DFT results

MACE-MPA-0 (machine-learned potential) gives CrGeSeTe (R3m, no. 160) (remark: without LO-TO splitting) a top optical phonon of 176 cm⁻¹. DFT-PBE predicts that LiNbO2 (P63/mmc, no. 194) (+1% (0001) biaxial strain) (remark: without LO-TO splitting) has a top optical phonon of 673 cm⁻¹. DFT-r2SCAN gives HfZr3O8 (I-42m) (remark: without LO-TO splitting) a top optical phonon of 709 cm⁻¹. DFT-PBE gives GeSi3 (R3m, no. 160) (+1.5% (0001) biaxial strain) (remark: without LO-TO splitting) a top optical phonon of 468 cm⁻¹. In the lab, Si0.75Ge0.25 (diamond-type random alloy, Fd-3m) shows a highest zone-centre phonon of 502 cm⁻¹ (film, 300 K, Raman scattering).